Calculated properties

At the PBEsol level, Mg3F2Br4 (I4/mmm, #139) (+2.4% biaxial strain in the (001) plane, other dimensions held) shows a calculated smallest valence-to-conduction band gap at the same k-point of 3.187 eV.

At the HSE06@PBE level, LiI (Fm-3m) (at 4 GPa) shows a calculated smallest valence-to-conduction band gap at the same k-point of 5.868 eV. As measured, LiI (rock salt, Fm-3m) at ambient pressure has a band gap of 6.1 eV (mostly low-temperature values).

At the GFN1-xTB (tight binding) level, MoWS2Se2 (P3m1, #156) (+1% uniaxial strain along [11-20]) shows a V/N of 18.2 A^3/atom.

According to r²SCAN, ordered Si0.5Ge0.5 (Pmna, #53) has a lowest optical phonon frequency at Γ (imaginary shown as negative) of 78.04 cm^-1.

According to PBEsol, La3Ir4Fe4B6 (Fmm2) has a density of 11.21 g/cm^3, an average distance from each atom to its closest neighbor of 2.222 Å, a unit-cell parameter a of 5.378 Å, a cell parameter along the b axis of 9.668 Å, a lattice parameter c of 16.79 Å and an average nearest-neighbor distance at the 4-coordinate Ir site of 2.201 Å.

According to rSCAN, Ba (Im-3m, #229) has a V/N of 66.4 A^3/atom. In the lab, it shows a volume of 63.44 Å³/atom (300 K, diffraction).

According to PBEsol, La2BAlO6 (P4/mmm) has a conduction-band effective mass of 0.48 m0.

According to GW (G0W0@PBE), Ca2TiSnO6 (Pmm2) has a calculated smallest valence-to-conduction band gap at the same k-point of 4.974 eV.

According to PBEsol, sulvanite-type NbCu3S4 (+2% uniaxial strain along [001], other dimensions held) has a directionally averaged hole effective mass (harmonic mean) of 0.767 m0, an elastic strain energy of 2.306 meV per atom and a uniaxial stress σ (positive in tension) of 1.978 GPa.

At the MACE-MPA-0 (machine-learned potential) level, Ni9Fe2Mn (Cmmm, #65) shows a bulk modulus B_0 of 204 GPa.

At the PBE level, a freestanding sheet of Sn4ZrHfS12 (+1% uniaxial strain along a shortest lattice vector) shows a transverse in-plane strain ε_trans of -0.261 %.

At the LDA level, half-Heusler SnNiTi (+2.25% biaxial strain in the (001) plane) shows a calculated smallest valence-to-conduction band gap at the same k-point of 1.037 eV.

At the PBEsol level, Ru2GeO (P-6m2, #187) shows a V/N of 12.2 A^3/atom.

At the PBE level, CuSr2O3 (Immm, #71) (+0.75% uniaxial strain along [010]) shows a DOS near E_F (about ±0.2 eV) of 0.121 states/eV per atom and an elastic strain energy of 0.325 meV per atom.

According to PBEsol, TaNi2 (I4/mmm) (at 15 GPa) has a volume change of -5.470 %.

At the PBE level, NbYO4 (Imm2, #44) shows a formation energy per atom of -3.09 eV/atom.

At the r²SCAN level, MnTiCd2O6 (P4/mmm, #123) (remark: doubtful) shows a DOS near E_F (about ±0.2 eV) of 0.066 states/eV per atom and a spin polarization near the Fermi level of -31.32 %.

According to HSE06@PBE, PbCdSeTe (R3m, #160) has a calculated VBM–CBM gap of 1.23 eV.

At the PET-OMat-S (machine-learned potential) level, Pd2Y2SiTe (R3m, #160) shows a formation energy per atom of -0.97 eV/atom.

At the rev-vdW-DF2 level, Pb2SiC (P-6m2, #187) shows a V/N of 27.6 A^3/atom.

According to PBE+D3(BJ), MoReS3Se (P3m1, #156) has a V/N of 17.5 A^3/atom.

At the PBEsol level, MnCd4Se5 (R3m, #160) (at 4 GPa) shows a V/N of 25.7 A^3/atom.

According to GW (G0W0@PBE), cubic TiCaO3 (at 1.5 GPa) has a calculated VBM–CBM gap of 3.44 eV. In the lab, TiCaO3 (orthorhombic, Pnma) at ambient pressure shows a band gap of 3.6 eV.

At the PBE level, Ga6Mn6Hf (P6/mmm, #191) (on the lattice of HfMn6Sn6) shows a net magnetic moment μ of 1.15 μB/atom.